First-principles data

* intermetallic MgZrRh (P4/nmm, no. 129): AM05 volume 17.9 Å³/atom
* Cd$_3$Zn$_3$SeTe$_5$ (P3m1, no. 156): PET-MAD-S 1.6+D3(BJ) (machine-learned potential) volume 30.2 Å³/atom
* cesium sodium gold fluoride CsNaAu$_2$F$_8$ (Imm2, no. 44): PET-MAD-S 1.6 (machine-learned potential) volume 16.9 Å³/atom
* Sn4Ge7Si (P3m1): GFN1-xTB (tight binding) volume 26.7 Å³/atom
* calcium nickel silicide CaNiSi$_3$ (I4mm, no. 107): DFT-r2SCAN volume 15.9 Å³/atom
* Ba2LaTaO6 (R-3): MACE-MPA-0 (machine-learned potential) volume 16.6 Å³/atom
* intermetallic SrAgPt$_2$Sn (I$\bar{4}$m2, no. 119): GAM volume 23.8 Å³/atom
* intermetallic WRu$_2$Ni (P4/mmm, no. 123): SOGGA volume 13.1 Å³/atom
* tantalum aluminum silicide Ta$_4$AlSi (I422, no. 97): DFT-HSE06 volume 16.5 Å³/atom
* lithium magnesium mercury arsenide LiMgHgAs (F$\bar{4}$3m, no. 216): WC volume 18.6 Å³/atom
* calcite-type magnesium carbonate, -1.5% axial strain in the [1$\bar{1}$00] direction: DFT-r2SCAN volume 9.2 Å³/atom; vs expt.: unstrained MgCO3 (R-3c): volume = 9.32 Å³/atom (diffraction)
* cobalt aluminum germanide Co$_3$Al$_2$Ge (Cmmm, no. 65): vdW-DF2 volume 12.5 Å³/atom
* CdSrO₂ (R-3m): vdW-DF2 volume 16.3 Å³/atom
* intermetallic Zn$_2$ScPd$_3$ (P4/mmm, no. 123): PET-OMAD-S (machine-learned potential) volume 14.9 Å³/atom
* Ca$_2$Cu$_2$AsSb (P$\bar{6}$m2, no. 187), -1.2% isotropic strain within the (10$\bar{1}$0) plane: r2SCAN+SOC volume 21.3 Å³/atom
* YZnPO (R$\bar{3}$m, no. 166): DFT (LDA) volume 15.6 Å³/atom
* AuCuHgSnS$_4$ (I$\bar{4}$, no. 82): DFT-r2SCAN volume 22.7 Å³/atom
* intermetallic TiRh$_2$Al$_3$ (P4/mmm, no. 123), +1.5% isotropic strain within the (001) plane: AM05 volume 14.2 Å³/atom
* GaAlNP (R3m, no. 160), -1% isotropic strain within the (0001) plane: MACE-MPA-0 (machine-learned potential) volume 15.7 Å³/atom
* chromium nickel fluoride CrNiF$_6$ (R$\bar{3}$, no. 148): PET-OMat-S (machine-learned potential) volume 12.7 Å³/atom
* In$_3$GaAsPSb$_2$ (Cm, no. 8), -1.5% isotropic strain within the (001) plane: DFT-PBEsol volume 28.5 Å³/atom
* indium gold antimonide InAu$_2$Sb (Pm, no. 6): DFT-r2SCAN volume 22.2 Å³/atom
* Si$_2$Sb$_2$TeSe$_5$ (P1, no. 1): rVV10 volume 28.3 Å³/atom
* zirconium nitride Zr$_2$N (Pnnm, no. 58): DFT-PBEsol volume 15.7 Å³/atom